Simulation summary

Zr3Sc3Ru2Pd4 [No. 139] | r2SCAN meta-GGA | volume 18 Å³/atom
Na2AgCl3 [No. 71], -2% biaxial strain in the (001) plane | DFT (PBEsol) | theoretical band gap 2.3 eV
CaIrRuGe2 [No. 119] | PET-OMat-S (machine-learned potential) (remark: without LO-TO splitting) | highest zone-center phonon frequency 266 cm-1
CsIBr6 [No. 166] | r2SCAN+D3(BJ)-ATM | mean electronic relative permittivity 5.972 | long-wavelength refractive index (mean over directions) 2.444
CuGaBr4 [I-4] | PET-OMAD-S+D3(BJ) (machine-learned potential) | bulk modulus 19 GPa
MgZn6S7 [R3m] | HSE06 hybrid DFT | theoretical band gap 3.4 eV
CuAl3As2Te2 [No. 115] | DFT (PBEsol) (remark: without LO-TO splitting) | highest zone-center phonon frequency 370 cm-1
TiS2 [P63mc], +1.6% biaxial strain in the (0001) plane | OFR2 | theoretical smallest direct gap 0.580 eV
BaMnSi [No. 129] | rSCAN | net magnetic moment 1.2 μB/atom
Si3GeSn2 [No. 119], +3% biaxial strain in the (001) plane | DFT-LDA | energy relative to the unstrained cell 14.55 meV/atom | mean in-plane stress, positive in tension 3.126 GPa
Al4Si4TeS3 [No. 6] | r2SCAN+rVV10 | hole mass (harmonic mean over directions) 0.307 m_e | highest zone-centre vibration of the computed cell 511.0 cm⁻¹ | energy of mixing from AlSiTe and AlSiS in the R-3m structure 11.72 meV/atom
Fr2PBr5 [I4mm] | HSE06 hybrid DFT | theoretical band gap 3.3 eV
Au2Ga2SeS3 [No. 8] | r2SCAN meta-GGA | lowest optical phonon at the zone centre (negative if imaginary) 56.03 cm⁻¹
TiPt5P [No. 123], +1.5% shear strain between [110] and [001] | HSE06 hybrid DFT | density of states within about 0.2 eV of the Fermi level 0.404 states/eV per atom | energy relative to the unstrained cell 0.518 meV/atom | shear stress 0.776 GPa
TmBi2O4Br [No. 123], +1.5% biaxial strain in the (001) plane | PBEsol+U | volume 17 Å³/atom; vs measured: unstrained TmBi2O4Br (P4/mmm): volume 16.95 Å³/atom (diffraction)
Sc4Au3Cd [No. 166], at 3 GPa | DFT (PBEsol) | density of states within about 0.2 eV of the Fermi level 0.842 states/eV per atom